compound; space group; case; theory; remark; computed smallest direct gap [eV]; lab value
triclinic AsPO2F6; No. 2; at 8 gigapascals; rVV10; -; 4.386; -
PCl3; P63; at 1.5 GPa; GLLB-SC; -; 5.962; -
trigonal CdZn3SSe3; No. 156; -; vdW-DF2; -; 0.821; -
tetragonal ZrSi3C4; No. 115; -; N12-SX; -; 1.649; -
tetragonal SnSi2; No. 119; +2% biaxial strain in (001), no Poisson relaxation; GW (G0W0@r2SCAN); -; 0.810; -
cubic K2CaZnF6; No. 225; -; DD-r2SCANH+SOC; -; 11.97; -
rhombohedral silicon monophosphide; No. 166; at 3 gigapascals; GW (G0W0@HSE06); -; 2.704; SiP (Cmc21) at ambient pressure: band gap = 1.71 eV
chalcopyrite magnesium germanium diphosphide; -; -; DFT (r2SCAN); -; 1.736; MgGeP2 (sphalerite, F-43m): band gap = 2.0 eV
rhombohedral CsLaIn2I6; No. 146; -0.8% biaxial strain parallel to (0001); r2SCAN+D3(BJ); -; 2.370; -
Be3As2; P63/mmc; -; TASK; -; 3.132; -
tetragonal Rb3CdH5; No. 140; +1.6% biaxial strain parallel to (001); DFT (PBEsol); -; 3.040; -
bct elemental silicon; No. 139; ε_[001] = -0.75%, uniaxial; DFT (PBEsol); doubtful: the gap is so narrow that the bands may be crossed or inverted; 0.437; unstrained Si (phase not stated): smallest direct gap = 3.4 eV (4.2 K, at Γ point)
orthorhombic Sn3MgO4; No. 38; -; hybrid DFT (HSE06); -; 2.950; -
rhombohedral CsIrSe2; No. 160; -; revPBE0; -; 2.909; -
ZrRuS; F-43m; -; hybrid DFT (HSE06); -; 0.795; -
Cs2PbCl5Br; I4mm; -; DFT (LDA); -; 0.879; -
tetragonal MgLuNS; No. 123; with the lattice vectors of MgScNS; TASK; -; 1.635; -
CdLuNO; Pmma; -; DD-RSH-CAM; -; 2.342; -
rhombohedral Sr2AuO2Br; No. 166; with the lattice vectors of Sr2AgO2Br; DFT (PBEsol); -; 2.625; -
RbBrF6; R-3m; +3% biaxial strain in the (10-10) plane; WC; -; 3.703; -
monoclinic YAgSe2; No. 5; with the lattice vectors of YAgS2; hybrid DFT (HSE06); -; 2.814; -
NaCl-type cadmium(II) selenide; -; +2% biaxial strain parallel to (001); HSE12; doubtful; 2.060; unstrained CdSe (hexagonal, P63mc): band gap = 1.75 eV (293 K)
CsCuCl2; R-3m; -; hybrid DFT (HSE06); -; 4.961; -
perovskite bismuth indate; No. 33; -1.2% biaxial strain parallel to (001); mBEEF; -; 3.552; -
rhombohedral CaAl2TiO6; No. 148; -; hybrid DFT (HSE06); -; 5.206; -
rutile SnO2; P42/mnm; at 5 GPa; GLLB-SC; -; 3.350; SnO2 (tetragonal, P42/mnm) at ambient pressure: band gap = 3.6 eV
monoclinic niobia; No. 12; ε_[001] = +2%, uniaxial; hybrid DFT (HSE06); -; 4.177; unstrained Nb2O5 (orthorhombic, Pbam): band gap = 3.5 eV
rhombohedral SrMg2TeO6; No. 148; at 10 gigapascals; DD-RSH-CAM; -; 7.982; -
orthorhombic B3As2Sb; No. 44; -; hybrid DFT (HSE06); -; 2.047; -
SrMg2Ti2O7; Imm2; at 12 GPa; DD-r2SCANH+SOC; -; 4.845; -
rhombohedral Al4P2AsSb; No. 160; at 4 gigapascals; r2SCAN0; -; 2.459; -
trigonal Cd2ZnF6; No. 164; -; DD-PBE0; -; 6.798; -